DFT results

We ran DFT (r2SCAN) on Ga₃AlP₂Sb₂ in P3m1 and found that its mean atomic volume is 24 Å³ per atom.

We ran hybrid DFT (HSE06) on Ta₄Nb₄NiPd₃ intermetallic in I4mm (at p = 1.5 GPa) and found that its mean atomic volume is 16 Å³ per atom.

We ran DFT (r2SCAN) on titanium niobium carbide (Ti₇NbC₄) in R3m and found that its mean atomic volume is 13 Å³ per atom.

We ran DFT (r2SCAN) on tungsten nitride (WN₂) in P-6m2 and found that its mean atomic volume is 10 Å³ per atom. Experiment gives WN2 (R-3m) a volume of 13.18 Å³/atom (diffraction).

We ran hybrid DFT (HSE06) on Y4FeRuNi2 in I4/mmm and found that its mean atomic volume is 19 Å³ per atom.

We ran PBEsol+D3(BJ) on cesium sodium lithium telluride (Cs₂NaLiTe₂) in P-4m2 and found that its mean atomic volume is 34 Å³ per atom.

We ran DFT (r2SCAN) on Al₂AsSb in R3m (-0.5% uniaxial strain parallel to [11-20]) and found that its mean atomic volume is 26 Å³ per atom.

We ran r2SCAN+rVV10 on Cu₂Ga₂Se₃S in C2 (at p = 2 GPa) and found that its mean atomic volume is 20 Å³ per atom.

We ran GAM on VO₂F in Imma and found that its mean atomic volume is 13 Å³ per atom.

When Y₂PTe in R-3m is calculated with DFT (LDA), the mean atomic volume is 24 Å³ per atom.

We ran DFT (r2SCAN) on magnesium lanthanum iridium germanide (MgLaIr₂Ge₂) in P-3m1 and found that its mean atomic volume is 19 Å³ per atom.

When Ti4Pt4Sn3Si in Amm2 is calculated with DFT (r2SCAN), the mean atomic volume is 19 Å³ per atom.

We ran hybrid DFT (HSE06) on K2HgSiSSe3 in Cm and found that its mean atomic volume is 29 Å³ per atom.

We ran rigid-ion Morse (force field) on MgZn2O3 in P3m1 and found that its mean atomic volume is 12 Å³ per atom.

When V₃Fe intermetallic in Pm-3n (-1.5% isotropic strain within the (001) plane) is calculated with AM05, the mean atomic volume is 12 Å³ per atom.

When Sn5S4Se in R-3m is calculated with DFT (LDA), the mean atomic volume is 24 Å³ per atom.

When VNb5N3 in Cm is calculated with DFT (PBEsol), the mean atomic volume is 13 Å³ per atom.

When niobium phosphide (NbP₂) in C2/m (+1% isotropic strain within the (001) plane) is calculated with PET-OMat-S (machine-learned potential), the mean atomic volume is 17 Å³ per atom.

When BaRh2P2 in I4/mmm is calculated with DFT (PBEsol), the mean atomic volume is 19 Å³ per atom.

We ran r2SCAN+rVV10 on LaYPd₂Ga₂ intermetallic in P-3m1 and found that its mean atomic volume is 21 Å³ per atom.

When yttrium iron silicide (YFeSi₂) in C2/m is calculated with r2SCAN+rVV10, the mean atomic volume is 16 Å³ per atom.

We ran PET-OMAD-S (machine-learned potential) on La₂PdIrAl₄ intermetallic in Amm2 and found that its mean atomic volume is 20 Å³ per atom.

When molybdenum arsenide (MoAs₂) in C2/m (+1.6% isotropic strain within the (001) plane) is calculated with HISS, the mean atomic volume is 17 Å³ per atom. When unstrained MoAs2 (C2) is measured, the volume is 16.77 Å³/atom (diffraction).

When CaNi₂Cd intermetallic in R-3m is calculated with hybrid DFT (HSE06), the mean atomic volume is 20 Å³ per atom.